Computed values

## trigonal BaAlAsPO8 in #156
DFT-HSE06 results
density of states within about 0.4 eV of the Fermi level: 0.454 states/eV per atom

## C10H4Cl4N2O2 in C2/c, at 1.5 GPa
r2SCAN+D3(BJ) results
longest distance from C to its first shell of neighbours: 1.465 Å
change in volume: -8.889 %

## rhombohedral GaBPAs in #160
r2SCAN+D3(BJ) results
volume: 16.7 Å³ per atom

## orthorhombic NaCa2BiO5 (sodium calcium bismuth oxide) in #71
DFT-HSE06 results
volume: 15.0 Å³ per atom

## rhombohedral Ba4BiO6 (barium bismuth oxide) in #167
DFT-r2SCAN results
volume: 19.1 Å³ per atom

## rhombohedral BeMg3S2Se2 in #160, under biaxial strain of -1.5% in the (10-10) plane
PET-OMAD-S (machine-learned potential) results
energy relative to the unstrained cell: 2.603 meV/atom
mean in-plane stress, positive in tension: -1.275 GPa

## hexagonal Mg4Pd2GaAl intermetallic in #187
DFT-r2SCAN results
volume: 17.9 Å³ per atom

## rhombohedral Ga7N3As4 in #160
TM results
density of states within about 0.4 eV of the Fermi level: 0.070 states/eV per atom

## monoclinic Fe2Co5Ni5 intermetallic in #12, under biaxial strain of +1% in the (010) plane
EAM (force field) results
energy relative to the unstrained cell: 0.946 meV/atom
mean in-plane stress, positive in tension: 1.291 GPa

## rhombohedral Pb2Cd3S4Se in #160
DFT-r2SCAN results
formation energy: -0.64 eV per atom

## tetragonal TaNb2Mo13 intermetallic in #123
DFT-r2SCAN results
computed band gap: 0.00 eV

## ZnPb3S4 in R-3m
DFT-HSE06 results
computed band gap: 0.64 eV

## orthorhombic MgSc5Ni3Au3 intermetallic in #44
DFT-HSE06 results
density of states within about 0.4 eV of the Fermi level: 0.486 states/eV per atom

## trigonal WMoAs2Br2 in #156, under biaxial strain of +1% in the (0001) plane
DSH results
computed smallest direct gap: 1.347 eV

## L12 Fe3Pt in Pm-3m, -0.5% biaxial strain in the (111) plane
DFT-r2SCAN results
lattice constant a: 3.745 Å
density: 11.46 g/cm³
mean distance to the nearest neighbour: 2.633 Å
shortest distance from Fe to its first shell of neighbours: 2.633 Å
longest distance from Fe to its first shell of neighbours: 2.663 Å
strain normal to the (111) plane: 1.204 %
experimental value: unstrained Fe3Pt (L1_2, Pm-3m): a = 3.75 Å

## tetragonal Ba2SrSn2O7 (barium strontium tin oxide) in #139, at p = 10 GPa
DFT-PBEsol results
electron effective mass: 0.38 electron masses

## KBaSb in F-43m
SOGGA results
lowest optical phonon at the zone centre (negative if imaginary): 94.10 cm⁻¹
birefringence (extraordinary less ordinary index): 0.000

## CsCl-type TiRu, under uniaxial strain of -1% in the [111] direction
DFT-r2SCAN results
density of states within about 0.2 eV of the Fermi level: 0.232 states/eV per atom
mean Fermi velocity: 6.990 10⁵ m/s
energy relative to the unstrained cell: 1.168 meV/atom
uniaxial stress, positive in tension: -2.402 GPa

## trigonal TiVCSi in #164, ε = -2.4% along [0001], all other strain components zero
AM05 results
density of states within about 0.2 eV of the Fermi level: 0.415 states/eV per atom
energy relative to the unstrained cell: 8.079 meV/atom
uniaxial stress, positive in tension: -9.365 GPa

## cubic ZrCo3 intermetallic in #221, in the unit cell of ZrIr3
DFT-r2SCAN results
magnetic moment: 0.72 μB per atom

## SrTaBr7 in P21/m
DFT-r2SCAN results
remark: doubtful
electron effective mass: 3.30 electron masses

## MnPd2Co in I4/mmm
PET-OMat-S (machine-learned potential) results
volume: 13.9 Å³ per atom

## hexagonal NiCu15 intermetallic in #187
DFT-HSE06 results
volume: 11.9 Å³ per atom

## UO2Br in Cmcm
DFT (LDA) results
magnetic moment: 0.25 μB per atom

## trigonal V2Ta4C3N3 in #156, in the unit cell of V2W4C3N3
DFT-PBEsol results
elastic constant C33: 920.6 GPa
elastic constant C44: 188.2 GPa
Poisson's ratio (Hill average): 0.270
longitudinal speed of sound in a polycrystal: 7.348 km/s
transverse speed of sound in a polycrystal: 4.125 km/s
elastic Debye temperature: 640.5 K

## monoclinic TiHf2NbO8 (titanium hafnium niobium oxide) in #8, under uniaxial strain of +1.2% in the [001] direction
DFT-PBEsol results
energy relative to the unstrained cell: 1.183 meV/atom
uniaxial stress, positive in tension: 2.728 GPa

## HfNb2AlC2 in P63/mmc
DFT-r2SCAN results
lattice constant a: 3.162 Å
lattice constant c: 19.20 Å
density: 8.296 g/cm³
mean distance to the nearest neighbour: 2.316 Å

## tetragonal Ca2CrO3Cl in #129
r2SCAN+rVV10 results
magnetic moment: 0.43 μB per atom

## tetragonal TiTa2Ge2 (titanium tantalum germanide) in #127, [001]–[100] shear strain: +2.25%
PET-OMAD-S (machine-learned potential) results
energy relative to the unstrained cell: 2.901 meV/atom
shear stress: 2.579 GPa

## wolframite-type magnesium tungsten oxide, under uniaxial strain of +0.75% in the [100] direction
PET-OMAD-S+D3(BJ) (machine-learned potential) results
volume: 10.8 Å³ per atom
experimental value: unstrained MgWO4 (P2/c): volume = 11.00 Å³/atom (diffraction)

## monoclinic Al2SeSCl2 in #6
r2SCAN+D3(BJ) results
remark: doubtful
electron effective mass: 0.40 electron masses

## L10 NiPt in P4/mmm, +4.5% shear strain between [001] and [100]
PBEsol+DMFT results
computed band gap: 0.00 eV
experimental value: unstrained Pt0.5Ni0.5 (alloy, disordered fcc, Fm-3m): band gap = 0 eV (a metal, no gap)